compound  symmetry  system  functional  result  experiment
Y$_2$Ge$_2$O$_7$ (yttrium pyrogermanate)  C2/m, no. 12  (132) face  r2SCAN+rVV10  surface formation energy 1.30 J/m2  -
ScZr$_4$Os$_5$ (20-1) surface  C2/m, no. 12  -  r2SCAN meta-GGA  workfunction 3.82 eV  -
Ba$_2$TaO$_4$  I4/mmm, no. 139  -  HSE06 hybrid DFT  volume 15.9 Å3/atom  -
rhombohedral bismuth ferrite  R3c, no. 161  -  r2SCAN+U+rVV10, at 0 K, by one route  spontaneous polarization 99.1 μC/cm²  spontaneous polarisation = 100 μC/cm² (perovskite, R3c, remanent polarisation)
chalcopyrite zinc germanium nitride  -  -  r2SCAN+rVV10  shear modulus 103 GPa; Young's modulus 261 GPa  -
ZnBe$_4$(CN$_2$)$_5$  I-4, no. 82  -  r2SCANh  ε(0) 6.6  -
Ti2TlC  P63/mmc  -  r2SCAN meta-GGA  ρ 8.49 g/cm^3; formation energy with respect to competing phases -42 meV/atom; cohesion energy 5.45 eV/atom; density of states at the Fermi energy 0.28 per eV per atom  density = 8.59 g/cm³ (X-ray diffraction)
V$_2$Mo$_2$C$_3$  I4/mmm, no. 139  -  r2SCAN meta-GGA  ρ 7.37 g/cm^3; formation energy with respect to competing phases 100 meV/atom; cohesion energy 6.52 eV/atom; density of states at the Fermi energy 0.49 per eV per atom  -
K$_3$W$_2$Cl$_9$ (potassium nonachloroditungstate(III))  P6$_3$/m, no. 176  -  r2SCAN+U+rVV10  volume 26.2 Å3/atom  volume = 25.86 Å³/atom (diffraction)
Zr2AlC MAX phase  P63/mmc  element: Al  r2SCAN, harmonic  RMS displacement of Al along one axis at 298 K (r2SCAN) 0.123 Å  -
NaGeB$_6$  Imma, no. 74  -  r2SCAN meta-GGA  bulk modulus K 147 GPa  -
Mn$_2$GaCr$_3$Se$_8$  R-3m, no. 166  -  r2SCAN meta-GGA  magnetization M 0.00 μB/atom  -